First-principles data

The (001) surface of B19 TiPt (Pmma) (9.6 Å film) was studied in GGA-PBEsol, where its WF equals 3.9 eV. Within GGA-PBEsol, the h-tungsten(VI) oxide(11-20) surface (P6/mmm) (film thickness 12.4 Å) (remark: doubtful: it includes the strain energy of another functional's geometry) is found to have a surface energy per unit area of 1.4 J m-2. The (100) surface of AgCuIn4 (I422) (10.3 Å film) was studied in r2SCAN meta-GGA, where its D(E) averaged from about 0.2 eV below to about 0.2 eV above EF equals 0.464 states/eV per atom. Within WC, the thortveitite-type scandium disilicate(110) surface (film thickness 5.1 Å) (remark: doubtful: it includes the strain energy of another functional's geometry) is found to have a surface energy per unit area of 1.2 J m-2. Within GGA-PBE, SnSi4Ge3C2 (Imm2) is found to have a calculated energy band gap of 0.0 eV. Within GGA-PBE, Sn substituting for Ga in Ni3Ga (Pm-3m) (1 in 8) is found to have a unit-cell parameter a of 3.605 Å, an avg. dopant–NN distance (12 neighbors) of 2.604 Å and a relative change in volume per atom of 1.701 %. Within WC, the hexagonal diamond silicon(0001) surface (P63/mmc) (6.4 Å slab, dangling bonds saturated with H) is found to have a calculated energy band gap of 1.1 eV. In the lab, bulk Si (4-layer polytype, P63/mmc) shows a band gap of 1.2 eV (optical transmission). Within r2SCANh, N_{S} in In3GaSe3S (P3m1) (-3% biaxial strain in the (0001) plane (indexed on the ordered cell), 1 in 4) is found to have a calculated widest band gap in the vicinity of the Fermi level of 0.724 eV, a calculated HOMO-LUMO gap of 0.321 eV, a net spin magnetisation per cell of 1 μB and a maximum atom-resolved spin moment of 0.528 μB. Within MACE-MPA-0 (machine-learned potential), the rock-salt yttrium arsenide(001) surface (Fm-3m) (film thickness 11.7 Å) is found to have a surface energy per unit area of 0.7 J m-2. In3P2As (Imm2) was studied in DFT-LDA (remark: doubtful: it includes the strain energy of another functional's geometry), where its formation energy per atom equals -0.2 eV atom⁻¹. The (001) surface of zirconium nickel arsenide (ZrNi4As2) (P42/mnm) (film thickness 9.3 Å) was studied in GGA-PBEsol, where its average nearest-neighbor distance equals 2.374 Å, its film thickness measured between the outermost atomic centers equals 7.765 Å and its min. internuclear distance equals 2.275 Å. rhombohedral germanium monoselenide (R3m) was studied in GW (G0W0 from PBE), where its calculated energy band gap equals 0.4 eV. Experimentally, GeSe (Pnma) has a band gap of 1.2 eV (optical). The (100) surface of indium gallium phosphide (InGaP2) (Pmn21) (film thickness 4.0 Å) was studied in PBEsol+D3(BJ), where its calculated smallest direct gap equals 2.002 eV. As measured, bulk Ga0.5In0.5P (alloy, F-43m) has a band gap of 1.9 eV (298 K, direct, random alloy (disordered Ga/In)). Within DFT-LDA, hafnium titanium tantalum oxide (HfTiTa2O8) (I4/mmm) is found to have a net spin moment of 0.1 μB/atom. A neutral Hf vacancy (next to 1 S, 3 Se and 2 Te) in a sheet of Hf3S2Se2Te2 (27-atom cell) was studied in GGA-PBEsol, where its thickness d from the bottommost to the topmost atom equals 3.855 Å, its average displacement of first-nearest-neighbor atoms away from the defect site equals -0.065 Å and its greatest distance moved by any host atom equals 0.453 Å. Within HSE06 hybrid DFT, Hf2TiS6 (C2/m) is found to have a calculated energy band gap of 1.3 eV. The (10-10) surface of HfZr intermetallic (R-3m) (film thickness 4.5 Å) was studied in GGA-PBEsol, where its surface energy per unit area equals 1.8 J m-2. yttrium gallium aluminum nitride (YGa2AlN4) (P2/m) was studied in PET-OMAD-S (machine-learned potential), where its formation energy per atom equals -0.7 eV atom⁻¹. Within HSE06 hybrid DFT, a sheet of TlGa3Ge4Te4 (Cm) (2 layers) (remark: doubtful: the step to a band edge, which was taken from another method's bands, may not hold here) is found to have an electron affinity χ of 4.2 eV. S substituting for N (site 1 of 4) in alpha-Si3N4 (P31c) (1 in 16) was studied in DFT-LDA (remark: doubtful), where its net spin magnetisation per cell equals 0.033 μB and its maximum atom-resolved spin moment equals 0.002 μB. Within PBE+D3(BJ), AuGa2 intermetallic (Fm-3m) is found to have a D(E) averaged from about 0.2 eV below to about 0.2 eV above EF of 0.319 states/eV per atom and a Fermi-surface average of vF of 11.77 10⁵ m/s. The (11-20) surface of cadmium tin telluride (CdSnTe3) (R3m) (film thickness 4.4 Å) was studied in GGA-PBE, where its VBM depth below vacuum equals 5.0 eV. Within GGA-PBEsol, the (10-10) surface of AuCu3Sn4 intermetallic (P-3m1) (film thickness 10.8 Å) is found to have an average nearest-neighbor distance of 2.578 Å, a film thickness measured between the outermost atomic centers of 9.334 Å and a min. internuclear distance of 2.462 Å. The (001) surface of LiAlSi (P4/nmm) (19.9 Å film) was studied in GGA-PBEsol, where its calculated energy band gap equals 0.0 eV.